PBE+D3(BJ) gives γ-HAlO2 in Cmc2_1, no. 36 (remark: without LO-TO splitting) an ω_max(Γ) of 3073 cm^-1. As measured, it has a highest zone-centre phonon of 3290 cm⁻¹ (boehmite, orthorhombic, powder, 300 K, FTIR).

Tersoff (force field) gives Ge3Si5 in Cm, no. 8 (under uniaxial strain of +1.5% in the [100] direction) (remark: without LO-TO splitting) an ω_max(Γ) of 508 cm^-1.

PET-OMat-S (machine-learned potential) gives tungstia in Pm-3m, no. 221 ((001) biaxial strain, ε = -1%) (remark: without LO-TO splitting) an ω_max(Γ) of 714 cm^-1.

MACE-MPA-0 (machine-learned potential) gives cubic rhenium(VI) oxide in Pm-3m, no. 221 (remark: without LO-TO splitting) an ω_max(Γ) of 697 cm^-1.

LDA predicts that cubic perovskite barium zirconium oxide (under uniaxial strain of +2.4% in the [111] direction) (remark: without LO-TO splitting) has an ω_max(Γ) of 520 cm^-1. As measured, unstrained BaZrO3 (cubic perovskite, Pm-3m) has a highest zone-centre phonon of 516 cm⁻¹ (single crystal, infrared reflectivity with Kramers-Kronig analysis).

PBEsol predicts that SrTl in Pm-3m, no. 221 (+2.4% biaxial strain in (001), no Poisson relaxation) (remark: without LO-TO splitting) has an ω_max(Γ) of 85 cm^-1.

SevenNet-l3i5 (machine-learned potential) gives HfTa5Ti4Si6 in Amm2, no. 38 (remark: without LO-TO splitting) an ω_max(Γ) of 410 cm^-1.

r²SCAN+D3(BJ)-ATM predicts that lutetium orthoniobate in P-4m2, no. 115 (remark: without LO-TO splitting) has an ω_max(Γ) of 661 cm^-1.

PBEsol predicts that CdSiCS in P3m1 (remark: without LO-TO splitting) has an ω_max(Γ) of 645 cm^-1.

rev-vdW-DF2 gives 2H-tungsten(IV) telluride (under uniaxial strain of +1.5% in the [1-100] direction) (remark: without LO-TO splitting) an ω_max(Γ) of 234 cm^-1.

rev-vdW-DF2 gives manganous chloride in R-3m, no. 166 (in the unit cell of NiCl2) (remark: without LO-TO splitting) an ω_max(Γ) of 289 cm^-1.

PBEsol gives GaAlN2 in P4/mmm (+0.8% biaxial strain in the (001) plane) (remark: without LO-TO splitting) an ω_max(Γ) of 651 cm^-1.

PET-MAD-S 1.6 (machine-learned potential) predicts that HgZnSSe in P3m1, no. 156 ((0001) biaxial strain, ε = -0.8%) (remark: without LO-TO splitting) has an ω_max(Γ) of 310 cm^-1.

MACE-MPA-0+D3(BJ) (machine-learned potential) gives Lu2GaScO6 in P-6m2, no. 187 (remark: without LO-TO splitting) an ω_max(Γ) of 669 cm^-1.

PBEsol predicts that CaZn3S4 in P3m1, no. 156 (remark: without LO-TO splitting) has an ω_max(Γ) of 374 cm^-1.

PET-OMAD-S (machine-learned potential) gives TaHfSi2 in Pmmn, no. 59 (remark: without LO-TO splitting) an ω_max(Γ) of 375 cm^-1.

r²SCAN+D3(BJ)-ATM gives InGa3TeSe3 in P3m1, no. 156 (remark: without LO-TO splitting) an ω_max(Γ) of 297 cm^-1.

MACE-MPA-0 (machine-learned potential) gives CaCuOS in Cmcm (remark: doubtful: it relaxed to a cell whose proportions differ from the given one's by over 8%; without LO-TO splitting) an ω_max(Γ) of 511 cm^-1.

SevenNet-l3i5 (machine-learned potential) predicts that Na2TaNbO6 in C2, no. 5 (remark: without LO-TO splitting) has an ω_max(Γ) of 717 cm^-1.

PET-MAD-S 1.6 (machine-learned potential) predicts that W2MoN3 in P3m1, no. 156 (remark: without LO-TO splitting) has an ω_max(Γ) of 728 cm^-1.

PBEsol predicts that perovskite potassium metatantalate ((111) biaxial strain, ε = +1.6%) (remark: without LO-TO splitting) has an ω_max(Γ) of 515 cm^-1. Experimentally, unstrained KTaO3 (Pm-3m) has a highest zone-centre phonon of 546 cm⁻¹ (single crystal, 300 K, hyper-Raman scattering).

PET-OMat-S (machine-learned potential) predicts that collapsed tetragonal calcium iron arsenide in I4/mmm, no. 139 ((110) biaxial strain, ε = -0.8%) (remark: without LO-TO splitting) has an ω_max(Γ) of 315 cm^-1.

PET-OMAD-S+D3(BJ) (machine-learned potential) gives HfPtS4 in P2/m, no. 10 ((100) biaxial strain, ε = -1%) (remark: without LO-TO splitting) an ω_max(Γ) of 358 cm^-1.

MACE-MPA-0 (machine-learned potential) predicts that zinc-blende InSb in F-43m (remark: without LO-TO splitting) has an ω_max(Γ) of 171 cm^-1. As measured, it has a highest zone-centre phonon of 184.8 cm⁻¹.